DFT results

BaHfO9Sn2Sr2 in P3m1
functional: HSE06
electron band mass: 0.32 mₑ

pyrite IrO2
functional: GGA-PBEsol
density of electronic states g(E) within roughly 0.4 eV on either side of the Fermi level: 0.615 states/eV per atom
Hill shear modulus: 152.0 GPa
isotropic Young's modulus in the Voigt–Reuss–Hill (VRH) scheme: 395.1 GPa
elastic stiffness c11: 497.4 GPa
elastic stiffness c12: 244.5 GPa
elastic stiffness c44: 171.8 GPa

MgLu2SiO6 in R-3
functional: GGA-PBEsol
remark: doubtful: two programs disagree under PBEsol
birefringence Δn (ne − no): -0.036

ClH4K5 in Immm
functional: r²SCAN
unit-cell edge length a: 4.090 Å
b-axis length: 5.934 Å
unit-cell parameter c: 20.57 Å
mass density: 1.563 g/cm3
average nearest-neighbor distance: 2.843 Å

MoNi5 in Cmmm, at 2 GPa
functional: HSE06
V/N: 11 A^3/atom

Pb2SSe2Sn2Te in Cm, +2% biaxial strain in the (001) plane
functional: r²SCAN
remark: doubtful: the cells may differ in a second way, such as a distortion that only some of them made, so their differences needn't come from the stated change; without LO-TO splitting
highest-frequency Γ mode without LO–TO splitting: 172 cm^-1

Cd6S2Se3Te in P31m
functional: HISS
compression modulus: 55 GPa

Ba3CuN2O in P4/mmm
functional: PBEsol+SOC
density of electronic states g(E) within roughly 0.2 eV on either side of the Fermi level: 0.492 states/eV per atom

BaITe in Immm
functional: PET-MAD-S 1.6 (machine-learned potential)
Hill shear modulus: 7.16 GPa
isotropic Young's modulus in the Voigt–Reuss–Hill (VRH) scheme: 18.84 GPa
Poisson's ratio (Hill): 0.315
longitudinal sound speed in the polycrystalline material: 2.335 km s⁻¹
transverse elastic wave velocity in the polycrystal: 1.213 km s⁻¹
ΘD (elastic): 114.0 K

CoNi3Ta2 in R-3m
functional: EAM (force field)
Hill shear modulus: 71.05 GPa
isotropic Young's modulus in the Voigt–Reuss–Hill (VRH) scheme: 188.1 GPa
maximum phonon frequency at Γ (simulation cell): 419.1 cm^-1
Poisson's ratio (Hill): 0.324
longitudinal sound speed in the polycrystalline material: 4.585 km s⁻¹
transverse elastic wave velocity in the polycrystal: 2.341 km s⁻¹

MgOY3 in Pm-3m
functional: PET-OMAD-S (machine-learned potential)
V/N: 22 A^3/atom

GeSc2S4 in R3m
functional: r2SCAN+rVV10
electron band mass: 0.75 mₑ

MgSc2HfN4 in P2/m, +2% uniaxial strain along [100]
functional: r²SCAN
V/N: 11 A^3/atom

CaCoH6Li in F-43m, +1% biaxial strain in the (110) plane
functional: GGA-PBEsol
static dielectric constant κ: 12

LuO8Si2Ta in I-4
functional: r²SCAN
calculated smallest direct gap: 3.992 eV

Au2InNi in I4/mmm, on the lattice of Au2AgIn
functional: PBEsol+DMFT
calculated VBM–CBM gap: 0.0 eV

NbTiVW in F-43m, at 4.5 GPa
functional: r²SCAN
remark: without LO-TO splitting
highest-frequency Γ mode without LO–TO splitting: 247 cm^-1

Nb4Rh4SbSn3 in P-43m, -1% biaxial strain in the (111) plane
functional: TM
density of electronic states g(E) within roughly 0.4 eV on either side of the Fermi level: 0.858 states/eV per atom

BaO6Sb2 in C2/m
functional: GGA-PBEsol
V/N: 16 A^3/atom
experimental value: BaO6Sb2 (P-31m): volume = 15.59 Å³/atom (294 K, diffraction)

CaN2Zr in R-3m, at 8 GPa
functional: r²SCAN
unit-cell edge length a: 3.270 Å
unit-cell parameter c: 16.57 Å
mass density: 5.173 g/cm3
average nearest-neighbor distance: 2.289 Å
smallest first-neighbour distance of nitrogen: 2.235 Å
longest N–neighbour distance in the first coordination sphere: 2.452 Å

NbMoSSe3 in P3m1
functional: rVV10
compression modulus: 50 GPa

Ru2ZrGe in P4/mmm
functional: LDA
V/N: 15 A^3/atom

GaSbSn in P-3m1
functional: r²SCAN
remark: without LO-TO splitting
highest-frequency Γ mode without LO–TO splitting: 244 cm^-1

O9W2Y2 in P-1
functional: GGA-PBEsol
static dielectric constant κ: 22